First-principles data

| Compound | Functional | Result | expt. |
|---|---|---|---|
| rock-salt EuTe | PBE+D3 | bulk modulus 38 GPa | bulk modulus 40 GPa (high-pressure compression) |
| hcp Sc | HSE06 | magnetic moment 0.70 μB per atom | - |